Crystal	Space group	System	expt.	Theory	Remark	Result
AlHfCaSrO$_{6}$	#216	-	-	optB88-vdW	-	electronic DOS in a window of about ±0.2 eV centered on the Fermi energy 0.444 states/eV per atom
CoMn$_{4}$Li$_{7}$O$_{12}$	#5	-	-	LDA	not the ground state	maximum local spin moment 3.234 μ_B
rock-salt PbTe	Fm-3m	-	volume = 33.61 Å³/atom (298 K, diffraction)	PBEsol	-	atomic volume 33 A^3/atom
HgPSe$_{3}$	#12	+1% biaxial strain parallel to (001)	unstrained HgPSe3 (monoclinic, C2/c): density = 6.2 g/cm³ (calculated from X-ray cell)	PBE+D3(BJ)	-	unit-cell edge length a 6.672 Å; b lattice parameter 11.47 Å; c 7.026 Å; density 6.123 g cm⁻³; mean nearest-neighbour (NN) spacing 2.327 Å; shortest Se nearest-neighbour distance 2.201 Å
BaSrHfPbO6	P42/mmc	-	-	PBEsol	-	atomic volume 15 A^3/atom
Mn$_{2}$YKO$_{6}$	#187	-	-	PBE	-	enthalpy of formation -2.0 eV per atom
tetragonal HfNbO₄	P-4m2	under an applied pressure of 6 GPa	-	PET-OMat-S (machine-learned potential)	-	atomic volume 11 A^3/atom
Co7Ge2Si2	P3m1	+2% biaxial strain in the (10-10) plane	-	LDA	-	magnetic moment 0.1 μ_B/atom
Ga$_{2}$In$_{2}$SbAs$_{2}$P	#25	-	-	PBE	-	density 5.101 g cm⁻³; mean nearest-neighbour (NN) spacing 2.544 Å; unit-cell edge length a 4.252 Å; b lattice parameter 8.513 Å; c 6.041 Å; ⟨d$_{NN}$⟩ (Ga site, 4-fold coordination) 2.549 Å
Mg$_{3}$P$_{2}$	#164	-	-	PET-MAD-S 1.6 (machine-learned potential)	-	bulk modulus B 66 GPa
WNbTa$_{2}$C$_{4}$	#187	-3% biaxial strain parallel to (0001)	-	PBEsol	-	atomic volume 11 A^3/atom
Sc2InGaO6	P-3m1	-1.6% biaxial strain in the (0001) plane	-	MACE-MPA-0+D3(BJ) (machine-learned potential)	-	atomic volume 12 A^3/atom
ZrSi$_{2}$	#70	-	ZrSi2 (C49, Cmcm): formation enthalpy = -159 kJ/mol (298 K)	r2SCAN+rVV10	doubtful: it includes the strain energy of another functional's geometry	enthalpy of formation -0.6 eV per atom
Al$_{5}$Cu$_{2}$Ni$_{3}$	#123	uniaxial [110] strain of +3%	-	LDA	doubtful: the k-mesh, or the interpolation on it, may be too coarse	electronic DOS in a window of about ±0.2 eV centered on the Fermi energy 0.268 states/eV per atom
NbKO$_{3}$	#12	-	NbKO3 (P4mm): volume = 12.98 Å³/atom (diffraction)	PBE	-	atomic volume 16 A^3/atom
MoSSe	-	2D sheet	-	PBE	doubtful	directionally averaged hole effective mass (harmonic mean) 4.803 m_0
AlIn$_{2}$N$_{3}$	#44	uniaxial [001] strain of -2.4%	-	PBEsol	-	theoretical minimum direct band gap 0.597 eV
AlGa$_{4}$InAs$_{6}$	#156	uniaxial [0001] strain of -1%	-	PBEsol	-	atomic volume 23 A^3/atom
TaScS$_{2}$	#164	+3% biaxial strain parallel to (11$\bar{2}$0)	-	PBE	-	out-of-plane strain normal to (11$\bar{2}$0) -2.405 %
Fe5Si3	P63/mcm	+2% biaxial strain in the (0001) plane	-	CHGNet 0.3.0 (machine-learned potential)	-	energy difference ΔE with respect to the unstrained lattice 6.269 meV per atom; direction-averaged in-plane stress σ$_{ip}$ (positive for tension) 4.641 GPa
Ni$_{5}$Pd$_{3}$	#6	-1.2% biaxial strain parallel to (001)	-	MEAM (force field)	-	atomic volume 12 A^3/atom
Nb$_{2}$S$_{5}$	#55	at 7.5 GPa	-	PBEsol	-	atomic volume 19 A^3/atom
Pb6SeTe5	P-3m1	-1% uniaxial strain along [11-20]	-	SevenNet-l3i5 (machine-learned potential)	-	energy difference ΔE with respect to the unstrained lattice 0.438 meV per atom; tension-positive uniaxial stress -0.406 GPa
Ta$_{2}$O$_{5}$	#25	-0.8% biaxial strain parallel to (001)	unstrained Ta2O5 (Pmmm): volume = 12.73 Å³/atom (diffraction)	LDA	-	atomic volume 12 A^3/atom
HfGe$_{2}$SiO$_{8}$	#47	at 7.5 GPa	-	r2SCAN	-	average electron effective mass 0.42 m_0
Ruddlesden-Popper PbBa$_{2}$O$_{4}$	#139	at 20 GPa	-	PBE	-	relative change in volume ΔV/V$_{0}$ -14.83 %
SnBaNCl	#160	-	-	PET-MAD-S 1.6 (machine-learned potential)	-	second-order elastic constant C$_{11}$ 25.53 GPa; second-order elastic constant C$_{12}$ 67.17 GPa; second-order elastic constant C$_{13}$ 12.50 GPa; second-order elastic constant C$_{33}$ 28.91 GPa; second-order elastic constant C$_{44}$ 10.77 GPa
Pd2GeSi	P21/m	-	-	MACE-MPA-0 (machine-learned potential)	without LO-TO splitting	highest optical phonon frequency at Γ 300 cm⁻¹
Mn$_{2}$SrBaO$_{6}$	#123	in the BaSrTa$_{2}$O$_{6}$ lattice	-	PBE	-	density of states at the Fermi level 0.500 states/eV per atom; spin polarization ratio near the Fermi energy 0.99 %; maximum local spin moment 3.216 μ_B
Pb$_{2}$Co$_{3}$Fe$_{3}$C$_{2}$	#47	+0.5% biaxial strain parallel to (100)	-	PBEsol	-	theoretical energy gap 0.0 eV
Co$_{3}$Ru$_{3}$TiTa	#99	-	-	r2SCAN	-	electronic DOS in a window of about ±0.2 eV centered on the Fermi energy 1.105 states/eV per atom
FeLaSi	#129	uniaxial [110] strain of +0.5%	-	PBEsol	-	lowest Γ-point phonon frequency excluding acoustic modes (imaginary reported as negative) 96.85 cm⁻¹